DFT results

Calculations on a two-dimensional (2D) nanosheet of SbI3 (antimony triiodide) (biaxial in-plane strain ε = +0.8%) with LDA (remark: without LO-TO splitting) yield a highest zone-center phonon frequency of 189 cm-1.
Calculations on Al2CeLaSn2 (P-6m2) with PBEsol yield a net magnetic moment of 0.17 μB/atom.
Calculations on zinc-blende copper(I) chloride (F-43m) (+1.5% [110] uniaxial strain) with PBE yield a density of 4.104 g/cm³, a mean distance to the nearest neighbour of 2.349 Å, a shortest distance from Cl to its first shell of neighbours of 2.349 Å, a longest distance from Cl to its first shell of neighbours of 2.356 Å and a mean transverse strain of -0.593 %. Experimentally, unstrained CuCl (zincblende, F-43m) has a density of 4.136 g/cm³.
With vdW-DF-cx, we obtain for BiHfKO6Sr (F-43m) (biaxial ε∥ = +1.5%, (001) plane) an energy relative to the unstrained cell of 6.637 meV/atom and a mean in-plane stress, positive in tension of 4.732 GPa.
Calculations on Co6Pd (P-3m1) (+1.5% (0001) biaxial strain, out-of-plane dimension fixed) with MEAM (force field) yield an energy relative to the unstrained cell of 7.540 meV/atom and a mean in-plane stress, positive in tension of 6.595 GPa.
Calculations on Se (P3121) with PBE+D3(BJ) yield a computed smallest direct gap of 0.514 eV. When it is measured, the smallest direct gap is 1.95 eV (at an unstated temperature).
With PET-MAD-S 1.6 (machine-learned potential), we obtain for PbPt5Sn (P4/mmm) an elastic constant C44 of 40.76 GPa, a Poisson's ratio (Hill average) of 0.375, a longitudinal speed of sound in a polycrystal of 3.484 km/s, a transverse speed of sound in a polycrystal of 1.559 km/s and an elastic Debye temperature of 199.1 K.
With PBEsol, we obtain for Al2CaO6Ti (P4/mmm) a volume of 9.5 Å³/atom.
With PBEsol, we obtain for C4HfNbTa2 (I4/mmm) (biaxial ε∥ = +2.25%, (110) plane) a lattice constant a of 4.503 Å, a lattice constant c of 9.156 Å, a density of 12.19 g/cm³, a mean distance to the nearest neighbour of 2.252 Å, a shortest distance from C to its first shell of neighbours of 2.252 Å and a longest distance from C to its first shell of neighbours of 2.293 Å.
Calculations on HfTiO4 (hafnium titanate) (Pmc2_1) with r²SCAN+D3(BJ)-ATM yield a hole mass (harmonic mean over directions) of 3.739 m_e.
With PBEsol, we obtain for 15R-ZnS (R3m) an energy relative to the P63mc (form 1) structure of -0.06 meV/atom.
Calculations on AuBiPdSn (P3m1) with PBEsol yield a volume of 22.4 Å³/atom.